Calculated properties

According to r²SCAN, cubic ThPb3 [Pm-3m] has a crystal density of 12.09 g/cm³, a mean nearest-neighbour distance of 3.461 Å, an a-axis length of 4.895 Å and a mean distance d_avg of the 12 nearest atoms from the Pb site of 3.461 Å. Measurements on ThPb3 (Pm-3m) find a density of 12.38 g/cm³ (L12, 298 K, X-ray powder diffraction) and a = 4.856 Å (compiled from Ferro).
According to GGA-PBEsol, orthorhombic InGaPSb [Pmm2] has a crystal density of 5.216 g/cm³, a mean nearest-neighbour distance of 2.519 Å, an a-axis length of 4.186 Å, a lattice constant b of 4.251 Å, a cell length c of 6.034 Å and a mean distance d_avg of the 4 nearest atoms from the P site of 2.507 Å.
According to GGA-PBE, monoclinic CoPtSi2 [P2_1] has a crystal density of 10.03 g/cm³, a mean nearest-neighbour distance of 2.365 Å, an a-axis length of 4.583 Å, a lattice constant b of 4.676 Å, a cell length c of 4.795 Å and a ∠(a, c) of the conventional cell of 91.47 degrees.
At the GGA-PBEsol level, tetragonal Ca2LaTaO6 [I4/m] shows a crystal density of 5.756 g/cm³, a mean nearest-neighbour distance of 2.118 Å, an a-axis length of 5.810 Å, a cell length c of 8.476 Å and a mean distance d_avg of the 6 nearest atoms from the La site of 2.333 Å.
At the GGA-PBEsol level, rhombohedral ZrHfO4 [R-3m] shows a crystal density of 8.638 g/cm³, a mean nearest-neighbour distance of 2.176 Å, an a-axis length of 3.567 Å, a cell length c of 17.47 Å and a mean distance d_avg of the 8 nearest atoms from the Hf site of 2.177 Å.
At the GGA-PBEsol level, tetragonal WCrO6 [P4/mmm] shows a crystal density of 5.421 g/cm³, a mean nearest-neighbour distance of 1.820 Å, an a-axis length of 5.220 Å, a cell length c of 3.729 Å and a mean distance d_avg of the 6 nearest atoms from the Cr site of 1.817 Å.
According to r²SCAN, ZrWAlC [P-3m1] (P3m1 order with 17% unlike pairs) has a crystal density of 8.685 g/cm³, a mean nearest-neighbour distance of 2.340 Å, an a-axis length of 3.154 Å and a cell length c of 27.88 Å.
According to GGA-PBEsol, CuCo7 [P4/mmm] has a crystal density of 9.312 g/cm³, a mean nearest-neighbour distance of 2.455 Å, an a-axis length of 3.497 Å, a cell length c of 6.942 Å and a mean distance d_avg of the 12 nearest atoms from the Cu site of 2.477 Å.